First-principles data

Compound & Space group & System & experiment & Theory & Theoretical band gap [eV] \\
\hline
AgCuIn$_2$Se$_4$ & Aem2 & - & AgCuIn2Se4 (alloy, I-42d): band gap = 1.14 eV (film, optical absorption) & r²SCAN & 0.0 \\
FePd$_2$Pt & Pmmm & +1.6% uniaxial strain along [010] & - & GGA-PBEsol & 0.0 \\
4H-SiC & - & at 5 GPa & SiC (4H, P63mc) at ambient pressure: band gap = 3.2 eV (300 K) & GW (G₀W₀@PBEsol) & 3.1 \\
zinc-blende InP & - & +2% biaxial strain in the (001) plane, other dimensions held & unstrained InP (sphalerite, F-43m): band gap = 1.35 eV (at Γ) & HSE06@PBE & 0.7 \\
SrC$_2$N$_2$S$_2$ & C2/c & - & - & HSE06@PBE & 4.9 \\
MgZn$_2$O$_3$ & P3m1 & -3% uniaxial strain along [1-100], other dimensions held & MgZn2O3 (alloy, P63mc): band gap = 3.99 eV (film, optical transmission) & HSE06@PBE & 3.1 \\
α-Si$_3$N$_4$ & - & at 6 GPa & Si3N4 (P31c) at ambient pressure: optical gap = 5.6 eV (powder, diffuse reflectance edge) & HSEsol & 6.0 \\
LaScSi2O7 & C2 & - & - & PBE0 & 7.4 \\
MgZnO2 & P-4m2 & +2.4% biaxial strain in the (100) plane & MgZnO2 (alloy, P63mc): band gap = 4.5 eV (film) & RPBE & 1.8 \\
rock-salt InN & - & +1.5% biaxial strain in the (001) plane & unstrained InN (P63mc): band gap = 0.7 eV (approximate) & GGA-PBE & 0.0 \\
Ba2ZrNbO6 & P4/mmm & -4.5% uniaxial strain along [001] & - & GGA-PBE & 0.0 \\
Ca$_2$NH & P$\bar{3}$m1 & +1.5% shear strain between [11-20] and [1-100] & - & HSE06@PBE & 2.7 \\